| Formula | Symmetry | lab value | Method | Result |
|---|---|---|---|---|
| Rb3(CN)2Br | P-3m1 | - | HSE06 | calculated E_g (direct) 6.62 eV |
| rhombohedral SbAsSe3 | No. 160 | - | HSE06 | calculated E_g (direct) 0.84 eV |
| rhombohedral CdZnTi2O6 | No. 146 | - | HSE06 | calculated E_g (direct) 4.49 eV |
| cubic SnO | No. 198 | SnO (P4/nmm): smallest direct gap 2.27 eV; SnO (tP4, P4/nmm): density 6.45 g/cm³ | HSE06 | calculated E_g (direct) 2.92 eV; crystallographic density D_x 6.14 g/cc |
| rhombohedral La4O5Cl2 | No. 166 | - | HSE06 | calculated E_g (direct) 5.45 eV |
| chalcostibite CuSbS2 | - | smallest direct gap 1.6 eV (300 K, optical absorption) | HSE06 | calculated E_g (direct) 1.67 eV |
| triclinic Ga2Se5 | No. 2 | - | HSE06 | calculated E_g (direct) 2.48 eV |
| rhombohedral AgRhS2 | No. 166 | - | HSE06 | calculated E_g (direct) 2.15 eV |
| nitronium nitrate (N2O5) | P63/mmc | - | HSE06 | calculated E_g (direct) 3.32 eV |
| tetragonal Sr2ZnMoO6 | - | - | HSE06 | calculated E_g (direct) 3.79 eV |
| monoclinic Cs2Cr2O7 | No. 12 | - | HSE06 | calculated E_g (direct) 3.98 eV |
| monoclinic Ge2BrCl3 | No. 7 | - | HSE06 | calculated E_g (direct) 3.70 eV |
| tetragonal Zn2HfTiN4 | No. 82 | - | HSE06 | calculated E_g (direct) 3.85 eV |
| tetragonal InSnF5 | No. 75 | - | HSE06 | calculated E_g (direct) 5.14 eV |
| cubic CdZn3S4 | No. 215 | Cd0.25Zn0.75S (alloy, P63mc): band gap 3.2 eV (film, optical absorption) | HSE06 | calculated E_g (direct) 2.94 eV |
| trigonal Ca2Ag2Sn2Te5 | No. 164 | - | HSE06 | calculated E_g (direct) 1.07 eV |